[r²SCAN] Ru3P2 (P-3m1): average volume per atom = 13.8 A^3/atom
[HSE06] PbTi3 (Pm-3n) (remark: doubtful: the cells may be in different spin or electronic states, so their differences needn't come from the stated change): average volume per atom = 18.7 A^3/atom
[r²SCAN] strontium oxide (SrO) (P6_3/mmc): average volume per atom = 16.9 A^3/atom; vs lab value: SrO (Fm-3m): volume 17.19 Å³/atom (298 K, diffraction)
[MS-PBEl] KCuC2 (P42/mmc): average volume per atom = 24.5 A^3/atom; vs lab value: volume 22.92 Å³/atom (diffraction)
[PET-MAD-S 1.6 (machine-learned potential)] Sn4Au4LaSr (P4/nmm), 2 + 2 superlattice: average volume per atom = 24.7 A^3/atom
[PBEsol] InSc3Se3S3 (R3), 2 + 2 superlattice: average volume per atom = 22.5 A^3/atom
[r²SCAN] CdAgLaP2 (P3m1): average volume per atom = 22.5 A^3/atom
[PBEsol] Sc6SiGeS4 (Pmmm), 1 + 1 superlattice: average volume per atom = 18.0 A^3/atom
[HSE06] Ta6WIr5 (Cmmm): average volume per atom = 16.1 A^3/atom
[PBEsol] CoMnN2 (P-4m2), 2 + 2 superlattice: average volume per atom = 9.3 A^3/atom
[MACE-MPA-0 (machine-learned potential)] BiSc2Sb (P3m1), 2 + 2 superlattice: average volume per atom = 26.6 A^3/atom
[r²SCAN] Pb2AuSr (Cmcm): average volume per atom = 30.7 A^3/atom
[r²SCAN] Al2Rb2AsP (P2/c), 2 + 2 superlattice: average volume per atom = 26.9 A^3/atom
[r²SCAN] GaHg3Sr2Ba2 (Pm), 2 + 2 superlattice: average volume per atom = 34.7 A^3/atom
[PET-OMat-S (machine-learned potential)] AgCdZn4NiFe (Pmmm), 1 + 1 superlattice: average volume per atom = 14.7 A^3/atom
[PET-MAD-S 1.6 (machine-learned potential)] Cd3Tl3Zr (R3m), 2 + 2 superlattice: average volume per atom = 25.4 A^3/atom
[PBEsol] Pd2FeMg (Pmmm) (remark: not the ground state): average volume per atom = 14.4 A^3/atom
[r²SCAN] Al2In2N3As (P3m1): average volume per atom = 15.7 A^3/atom
[MACE-MPA-0 (machine-learned potential)] Cu3Pd (I4/mmm): average volume per atom = 12.9 A^3/atom; vs lab value: Cu3Pd (P4/mmm): volume 12.50 Å³/atom (diffraction)
[PET-OMat-S (machine-learned potential)] InHfN2 (P4/nmm), 2 + 2 superlattice: average volume per atom = 12.6 A^3/atom
[rev-vdW-DF2] ScLuH2Br4 (P-3m1), 2 + 2 superlattice: average volume per atom = 20.1 A^3/atom
[PBEsol] Rh2MoTa (P4/mmm), 4 + 4 superlattice: average volume per atom = 14.8 A^3/atom
[PET-MAD-S 1.6 (machine-learned potential)] TaNbAu8Ag2 (P4/mmm), 1 + 1 superlattice: average volume per atom = 17.7 A^3/atom
[HSE06] K2RbCs3As2 (P3m1): average volume per atom = 44.1 A^3/atom